Calculated properties

Crystal	Space group	expt.	Theory	Calculated band-gap energy [eV]
calcite-type aluminum orthoborate	R-3c	-	DFT-HSE06	8.0
ordered Hg0.4Cd0.6Cl2	R-3m	-	DFT-HSE06	3.6
Cd3 Pt2	P-3m1	-	r²SCAN+rVV10	0.0
In2 Li4 O5	Cmmm	-	DFT-HSE06	3.1
As2 Cu2 F2 Sr3	R-3m	-	DFT-r2SCAN	0.3
B1 Li1 O24 Si11	C2	-	DD-r²SCANH	9.7
B2 Ba1 K1 O6 Sc1	R3m	-	DFT-PBEsol	3.8
Pb1 Pt1 Ru1 Th2	Pmc2_1	-	DFT-r2SCAN	0.0
PbSnO3	R-3	PbSnO3 (Fd-3m): band gap 2.8 eV (powder, UV-vis diffuse reflectance)	DFT-HSE06	4.1
Na1 O4 Ti1 Y1	P4/nmm	-	r²SCAN+rVV10	2.4
La1 O7 Rb1 V2	P6_3/mmc	-	DFT-HSE06	4.7
As1 Se2 Tl1	P2_1	-	DFT-HSE06	1.6
B4 Cr3 Ti1	Cm	-	DFT-r2SCAN	0.0
copper dichromate	C2/c	-	r²SCAN+U	1.0
Cs1 O1 Rb1	R-3m	-	DFT-HSE06	1.7
Cl5 Cs3 I1 Sc1	C2/c	-	DFT-HSE06	4.3
Al1 Ca1 Ge1 H1	R-3m	-	DFT-HSE06	0.4
hexagonal lithium peroxide	P6_3/mmc	optical gap 3.0 eV (powder, 295 K, UV/Vis diffuse reflectance)	DFT-r2SCAN	2.8
Cd1 K2 O2	I4/mmm	-	DD-r²SCANH with spin-orbit coupling	4.6
tetragonal tantalum oxyphosphate	-	-	DFT-HSE06	5.6
glaserite K1.5Na0.5SO4	-	-	DFT-HSE06	7.5
Au2 K2 Te4 Zr1	P4_2/mcm	-	DFT-HSE06	1.6
CuAlSiSe4	I-4	-	DD-r²SCANH with spin-orbit coupling	2.6
Ga3Al2Ge3Te4	Pmn21	-	r²SCAN+rVV10	0.0
ordered Cs0.5K0.5MgCl3	P-6m2	-	DFT-HSE06	6.5
Ca1 Cu2 S2	P-3m1	-	DFT-HSE06	2.5
PbBi2O6	P-31m	band gap 1.92 eV (PbSb2O6 type)	DD-r²SCANH with spin-orbit coupling	1.7
O8 Po1 Si2 Zr1	I-4m2	-	DFT-HSE06	5.0
Ga1 Hf1 Sb1	P4/nmm	-	DFT-r2SCAN	0.0
Ce4 Li2 N4 Se3	R-3m	-	DFT-HSE06	2.0
Ca1 Hg1 O2	R-3m	-	r²SCAN+rVV10	2.8
K1 Rh1 S2	R-3m	-	QSGW	2.3